In2Al3N4Sb (Imm2, orthorhombic) | PBEsol | volume: 14.9 Å³/atom
Ge3S2Te4 (P3m1, trigonal) | r²SCAN+rVV10 (remark: doubtful: it includes the strain energy of another functional's geometry) | energy of formation: 0.02 eV/atom
FeSi-type MnSi | MACE-MPA-0 (machine-learned potential) | shear modulus (Hill average): 120.1 GPa | Young's modulus (Hill average): 290.9 GPa | elastic constant C11: 334.8 GPa | elastic constant C12: 84.89 GPa | elastic constant C44: 116.9 GPa | Poisson's ratio (Hill average): 0.212; vs expt.: C11 = 316.5 GPa (cubic B20, single crystal, 300 K, resonant ultrasound spectroscopy), C12 = 84.95 GPa (cubic B20, single crystal, 34 K, resonant ultrasound spectroscopy), C44 = 126 GPa (B20 cubic, 6.5 K)
SrGa2 (P6/mmm, hexagonal), +1.5% uniaxial strain along [1-100] | MACE-MPA-0 (machine-learned potential) (remark: without LO-TO splitting) | top optical phonon: 182 cm-1
BaSnBi2 (Cmcm, orthorhombic) | r2SCAN | lattice constant a: 4.894 Å | lattice constant b: 12.55 Å | lattice constant c: 9.194 Å | density: 7.927 g/cm³ | mean distance to the nearest neighbour: 3.298 Å | shortest distance from Ba to its first shell of neighbours: 3.539 Å
Cu2NiMoO6 (R3, rhombohedral), on the lattice of Mn2NiMoO6 | PBEsol+DMFT | largest lasting moment of a d shell in the paramagnet: 1.772 μB | largest instantaneous moment of a d shell: 1.840 μB
PbGe2Si5 (Pmm2, orthorhombic), at 2 GPa | PET-OMat-S (machine-learned potential) | volume: 22.8 Å³/atom
CsCoS2 (Immm, orthorhombic), -2.25% biaxial strain in the (100) plane, other dimensions held | SOGGA | density of states within about 0.2 eV of the Fermi level: 0.814 states/eV per atom | spin polarisation near the Fermi level: -28.10 % | largest spin moment on one atom: 0.681 μB
UV2 (Fd-3m), +4.5% uniaxial strain along [001] | HISS | density of states within about 0.2 eV of the Fermi level: 1.218 states/eV per atom | energy relative to the unstrained cell: 17.13 meV/atom | uniaxial stress, positive in tension: 7.412 GPa
MgAl2SiO6 (R3, rhombohedral) | RPA@r²SCAN | energy of formation: -3.19 eV/atom
Mg2TiO4 (Imma, orthorhombic), -0.8% biaxial strain in the (010) plane | r2SCAN | calculated band gap: 3.77 eV
NbSi (F-43m) | rSCAN (remark: doubtful: it includes the strain energy of another functional's geometry) | energy relative to the Cmmm structure: 1204 meV/atom